Calculated properties

At the PET-OMAD-S (machine-learned potential) level, RhAg3Sn4 (P2/m) shows a lowest optical phonon frequency at Γ (imaginary shown as negative) of 36.83 cm-1.
At the PET-OMAD-S (machine-learned potential) level, a nanosheet of SnSe2 shows a lowest optical phonon frequency at Γ (imaginary shown as negative) of 109.4 cm-1.
According to MACE-MPA-0 (machine-learned potential), ScGa2AlO6 (R3) has a lowest optical phonon frequency at Γ (imaginary shown as negative) of 161.1 cm-1.
At the PBEsol level, hcp Cu (P63/mmc) (-0.8% biaxial strain in the (0001) plane) shows a lowest optical phonon frequency at Γ (imaginary shown as negative) of 109.1 cm-1.
According to r2SCAN, ScInN2 (R-3m) (-1.5% uniaxial strain along [0001]) has a lowest optical phonon frequency at Γ (imaginary shown as negative) of 144.1 cm-1.
According to PET-OMAD-S (machine-learned potential), PbSnC2 (P-4m2) has a lowest optical phonon frequency at Γ (imaginary shown as negative) of 103.8 cm-1.
At the PBE level, α-PbO2-type MgH2 (+1% (001) biaxial strain) shows a lowest optical phonon frequency at Γ (imaginary shown as negative) of 173.8 cm-1, an average electronic part of the relative permittivity of 4.010 and a long-wavelength refractive index n∞ averaged over polarisation directions of 2.003. In experiments on unstrained MgH2 (alpha, rutile type, P42/mnm), the refractive index is 1.95 (at 589.3 nm, in the basal plane, optical measurement).
At the PBE level, cubic BN (-1.6% (001) biaxial strain) shows a lowest optical phonon frequency at Γ (imaginary shown as negative) of 1050 cm-1 and an average electronic part of the relative permittivity of 4.584. As measured, unstrained BN (F-43m) has an electronic permittivity of 4.5.
At the PET-OMAD-S (machine-learned potential) level, layered hexagonal AlN (P = 10 GPa) shows a lowest optical phonon frequency at Γ (imaginary shown as negative) of 339.1 cm-1.
At the MACE-MPA-0+D3(BJ) (machine-learned potential) level, InGaSeTe (P-3m1) (-1% (0001) biaxial strain) shows a lowest optical phonon frequency at Γ (imaginary shown as negative) of 16.47 cm-1.
According to PBE+D3, InAlAsBi (Pmm2) has a lowest optical phonon frequency at Γ (imaginary shown as negative) of 38.10 cm-1.
According to MACE-MPA-0 (machine-learned potential), Co4SiGe3 (R3) has a lowest optical phonon frequency at Γ (imaginary shown as negative) of 139.3 cm-1.
According to PBEsol, a sheet of Cu2WS4 (+4% biaxial strain in its plane) has a lowest optical phonon frequency at Γ (imaginary shown as negative) of 94.18 cm-1.
At the MACE-MPA-0 (machine-learned potential) level, Cu2InScO4 (P2/m) shows a lowest optical phonon frequency at Γ (imaginary shown as negative) of 69.00 cm-1.
According to MACE-MPA-0 (machine-learned potential), In3GaPSb3 (Pmm2) ((001)-plane biaxial strain: +2.25%, cell clamped out of plane) has a lowest optical phonon frequency at Γ (imaginary shown as negative) of 43.61 cm-1.
According to MACE-MPA-0 (machine-learned potential), NaCu3OS (R3m) has a lowest optical phonon frequency at Γ (imaginary shown as negative) of 45.64 cm-1.